DFT results

crystal & symmetry & case & functional & remark & result & lab value \\
\hline
Mg$_2$ZnCdO$_4$ & No. 1 & ordered variant in P1 & B1WC & - & median of the optical transition energies 10.35 eV & - \\
InGa$_2$ & No. 139 & - & GGA-PBEsol & doubtful: the k-mesh, or the interpolation on it, may be too coarse & V/N 21 Å3/atom & - \\
perovskite potassium zinc fluoride & - & (110)-plane biaxial strain: +2.4%, cell clamped out of plane & GGA-PBEsol & without LO-TO splitting & maximum zone-center phonon frequency (no LO-TO splitting) 386 cm-1 & unstrained KZnF3 (Pm-3m): highest zone-centre phonon = 408.1 cm⁻¹ (single crystal, infrared reflectivity at room temperature) \\
Ti$_2$RuNiBi$_2$ & No. 122 & - & GGA-PBEsol & - & electron effective mass m* 0.92 m_0 & - \\